First-principles data

MACE-MPA-0 (machine-learned potential) gives Hf2Si3Ti2 in C2/m, no. 12 an enthalpy of formation of -0.58 eV/atom.
HSE06 predicts that BiCs2Na in P63/mmc, no. 194 has a calculated VBM–CBM gap of 0.54 eV.
SOGGA gives Co10NiPtAl4 in Imm2 (-4.5% uniaxial strain along [100]) a net magnetization of 0.81 Bohr magnetons per atom.
HSE12 predicts that PdSi in Pm-3m, no. 221 (pressurized to 3 GPa) has a density of states N(E) averaged over approximately E_F ± 0.2 eV of 0.244 states/eV per atom and an average Fermi velocity of 12.04 10⁵ m/s.
r2SCAN+rVV10 gives Ag2PtTi in P21/m, no. 11 (fixed TiPtCo2 cell) a density of states N(E) averaged over approximately E_F ± 0.2 eV of 0.532 states/eV per atom.
r2SCAN gives Ag3Ni3Sn2 in P4mm, no. 99 ((001) plane strained biaxially by -1.2%) (remark: doubtful) an elastic strain energy of 0.600 meV atom⁻¹.
mBJ gives tetragonal NbO4Y in I41/a, no. 88 ((001) plane strained biaxially by -1%) a calculated minimum direct band gap of 4.834 eV. Experiment gives unstrained NbO4Y (monoclinic fergusonite, C2/c) a band gap of 4.55 eV (powder, UV-vis diffuse reflectance).
r2SCAN predicts that IrSn2 in Fm-3m, no. 225 has an enthalpy of formation of -0.30 eV/atom.
MACE-MPA-0 (machine-learned potential) predicts that BrClCu4P2 in I-4, no. 82 has a wavenumber of the lowest-lying optical phonon at the Brillouin zone centre (negative if imaginary) of 28.00 1/cm.
r2SCAN gives Cu12NbTi2 in I4/m, no. 87 (pressurized to 5 GPa) a volume change of -2.831 %.
GW (G₀W₀@r2SCAN) predicts that Mg2Mn3S2Te3 in R3m, no. 160 has a calculated VBM–CBM gap of 1.58 eV.
PBEsol gives CoCu2Pt2 in P-3m1, no. 164 (fixed CoNi2Cu2 cell) a net magnetization of 0.36 Bohr magnetons per atom.
r2SCAN predicts that MgMnNb6 in Pm-3, no. 200 has an average volume per atom of 17.2 Å³ per atom.
GAM gives PbSnTe2 in P4/mmm, no. 123 an incompressibility of 30 GPa.
vdW-DF-cx predicts that C3P2Ti5 in R-3m, no. 166 has a density of states N(E) averaged over approximately E_F ± 0.2 eV of 0.513 states/eV per atom.
CAM-B3LYP gives I2OSe in P21/c, no. 14 (pressurized to 1 GPa) a calculated VBM–CBM gap of 4.59 eV.
BLYP predicts that SeY in P63mc, no. 186 (remark: doubtful: it relaxed to a cell whose proportions differ from the given one's by over 8%) has a polycrystalline longitudinal elastic wave velocity v_l of 3.412 km/s, a transverse acoustic velocity v_T in polycrystalline form of 0.970 km/s and a Debye temperature from elastic wave velocities of 101.3 K.
r2SCAN predicts that CoY in P63/mmc, no. 194 (fixed YRu cell) has a mean nearest-neighbor separation of 2.681 angstrom and a mean bond length between the Co site and its 2 nearest neighbours of 2.392 angstrom.
optB86b-vdW gives AlGaNp in P6/mmm, no. 191 ((0001) plane strained biaxially by +2.4%) a net magnetization of 1.19 Bohr magnetons per atom.
PET-MAD-S 1.6 (machine-learned potential) gives CaLaAlSn in Amm2 an enthalpy of formation of -0.63 eV/atom.
HSE06 predicts that ordered In0.4Ga0.6P in Cm, no. 8 (+1.2% uniaxial strain parallel to [010]) has a calculated minimum direct band gap of 2.014 eV, an elastic strain energy of 1.137 meV atom⁻¹ and an axial stress under uniaxial loading (tensile positive) of 1.450 GPa. When In0.4Ga0.6P (alloy, F-43m) is measured, the band gap is 1.85 eV (approximate; 30-35 nm film made by In ion implantation of GaP(111) and annealing).
PBEsol predicts that BaCd3O4 in Cmmm, no. 65 has a calculated VBM–CBM gap of 0.00 eV.
HSE06+D3 gives Al2Ca2Te5 in P-3m1, no. 164 ((0001) plane strained biaxially by +1.6%) a calculated VBM–CBM gap of 0.95 eV.
r2SCAN+D3(BJ) predicts that C6H18AlCl3N2 in Pnma, no. 62 (+1% uniaxial strain parallel to [100]) has a conduction-band effective mass of 1.16 mₑ.
r2SCAN predicts that CuScTi in P-62m, no. 189 has an average volume per atom of 17.8 Å³ per atom.
LDA gives Hg5ZnS2Te4 in Cm a calculated VBM–CBM gap of 0.00 eV.
HSE06 gives Cd3S2Te in Immm a calculated VBM–CBM gap of 0.00 eV.
PBEsol gives antiperovskite InNSc3 in Pm-3m, no. 221 ((111) plane strained biaxially by -1.2%) an average volume per atom of 17.0 Å³ per atom. Measurements on unstrained InNSc3 (Pm-3m) find a volume of 17.60 Å³/atom (diffraction).
AM05 gives CrGeNi6 in P4/mmm, no. 123 (remark: doubtful: it includes the strain energy of another functional's geometry) an enthalpy of formation of -0.17 eV/atom.
PBEsol gives La2MgO6Sn in R-3, no. 148 an enthalpy of formation of -2.87 eV/atom.
r2SCAN predicts that B-O5Ta2 (-4.5% uniaxial strain parallel to [100]) has an average volume per atom of 11.8 Å³ per atom. Experimentally, unstrained O5Ta2 (Pmmm) has a volume of 12.73 Å³/atom (diffraction).
r2SCAN predicts that ordered Ti0.75Zr0.25C in Cmmm, no. 65 has an average volume per atom of 10.9 Å³ per atom.